1. Al2BAs3 [I-4m2], -0.5% biaxial strain in the (110) plane: DFT (PBEsol) (remark: without LO-TO splitting) highest Γ-point phonon frequency 584 cm⁻¹
2. Li2ZrN2 [P-3m1]: DFT (PBEsol) V/N 10 Å³/atom
3. Ga-I, +1% uniaxial strain along [100]: DFT (r2SCAN) calculated energy band gap 0.0 eV; vs observed: unstrained Ga (Cmce): band gap = 0 eV (a metal, no gap)
4. RbO3I [R3m]: DFT (PBEsol) Voigt–Reuss–Hill shear modulus 18.13 GPa, Hill Young's modulus EH 44.60 GPa, elastic stiffness coefficient c11 56.08 GPa, elastic stiffness coefficient c12 17.62 GPa, elastic stiffness coefficient c13 15.38 GPa, elastic stiffness coefficient c33 42.01 GPa
5. CuAu-ordered Ga0.5Al0.5As [P-4m2], +1.6% uniaxial strain along [001]: DFT (PBEsol) longitudinal wave velocity of the polycrystalline aggregate 5.259 km/s, aggregate shear-wave velocity VS 3.030 km/s, Debye temperature (elastic) 352.7 K
6. MgSnO2 [R3m], on the lattice of MgZnO2: DFT (PBEsol) average DOS within approximately ±0.2 eV of the Fermi level 0.186 states/eV per atom, Fermi velocity averaged over the Fermi surface 4.769 10⁵ m/s
7. alpha-AlF3: DFT (PBEsol) calculated energy band gap 7.8 eV; vs observed: band gap = 11.0 eV (approximate value)
8. CsCl-type YCu: DFT (r2SCAN) V/N 21 Å³/atom
9. oldhamite (CaS), at 4 GPa: DFT (r2SCAN) me* 0.38 m_0
10. rock-salt TiN [Fm-3m]: PW91 average DOS within approximately ±0.4 eV of the Fermi level 0.398 states/eV per atom
11. fluorite-type PtGa2, +3.38% shear strain between [110] and [001]: DFT (PBE) (remark: without LO-TO splitting) highest Γ-point phonon frequency 166 cm⁻¹
12. MgAu [P4/nmm], on the lattice of TiAu: DFT (PBEsol) average DOS within approximately ±0.2 eV of the Fermi level 0.310 states/eV per atom, Fermi velocity averaged over the Fermi surface 9.624 10⁵ m/s, unscreened plasma energy averaged over polarisation directions 7.938 eV, unscreened plasma energy in the basal plane 8.163 eV, Drude plasma energy ħω_p along the c axis 7.467 eV, ρ × λ (directional average) 9.026 10⁻¹⁶ Ω m²
13. SiC [P-6m2], -1.5% biaxial strain in the (0001) plane: GFN1-xTB (tight binding) (remark: doubtful: it relaxed to a cell whose proportions differ from the given one's by over 8%) wavenumber of the lowest-lying optical phonon at the Brillouin zone centre (negative if imaginary) 11.38 cm⁻¹
14. Ta3VC2 [P3m1]: DFT (PBEsol) V/N 13 Å³/atom
15. Pt2Al3 [P-3m1]: DFT (PBEsol) ρph(300 K) in the ab plane 5.266 uOhm cm, phonon-limited resistivity along the c axis at 300 K 9.350 uOhm cm, electron-phonon coupling strength λ 0.168, electron mean free path at 300 K 29.45 nm
16. AlAs: PET-MAD-S 1.6 (machine-learned potential) mean phonon thermal conductivity κph at a temperature of 300 K 90.17 W m⁻¹ K⁻¹, average κL at 300 K (isotopically pure) 90.17 W m⁻¹ K⁻¹; vs observed: thermal conductivity = 84 W/(m K) (sphalerite, 300 K)
17. perovskite MgCNi3: MACE-MPA-0 (machine-learned potential) V/N 11 Å³/atom
18. ordered Sc0.5Ga0.5N [R-3m]: PW91 calculated minimum direct band gap 2.891 eV
19. TiS2 [I4_1/amd]: DFT (LDA) V/N 18 Å³/atom; vs observed: TiS2 (C2/m): volume = 39.12 Å³/atom (diffraction)
20. NiAl2 [P-3m1]: DFT (PBE) V/N 14 Å³/atom
21. c-BAs, +2.4% biaxial strain in the (111) plane: DFT (PBE) V/N 15 Å³/atom; vs observed: unstrained BAs (F-43m): volume = 13.63 Å³/atom (diffraction)
22. Ti6AlInC2 [Fm-3m]: DFT (PBEsol) ΔHf -0.6 eV/atom
23. GaBPSb [P3m1]: HSE06@PBE calculated minimum direct band gap 1.546 eV
24. antifluorite Rb2Te: DFT (PBEsol) lattice parameter a 8.438 angstrom, mass density 3.301 g/cm³, average nearest-neighbor distance 3.654 angstrom, mean bond length at the Te site for 8-fold coordination 3.654 angstrom; vs observed: a = 8.49 Å (powder); Rb2Te (phase not stated): density = 3.62 g/cm³ (pycnometric)